* cubic Sr2CoWS6 (Fm-3m), pressurized to 8 GPa: revTPSS magnetic moment 0.10 μB per atom
* Heusler Co2FeSi: PBE magnetic moment 1.36 μB per atom; vs measured: saturation moment per atom 1.492 μB (L2_1 Heusler, 5 K, SQUID magnetometry)
* monoclinic Hf2TiVO8 (Pm), +1.5% biaxial strain parallel to (010): PBEsol magnetic moment 0.08 μB per atom
* rhombohedral MnSnSe3 (R3), uniaxial [0001] strain of -1%: HSE06 magnetic moment 0.76 μB per atom
* tetragonal MnCoPd3Ni3 (P-4m2): r2SCAN magnetic moment 1.17 μB per atom
* cubic NiCu (Pm-3m): LAK magnetic moment 0.18 μB per atom
* tetragonal InScNiO4 (I4mm): PBEsol magnetic moment 0.07 μB per atom
* trigonal MgGd6Si2S14 (P3): PBE+U magnetic moment 1.83 μB per atom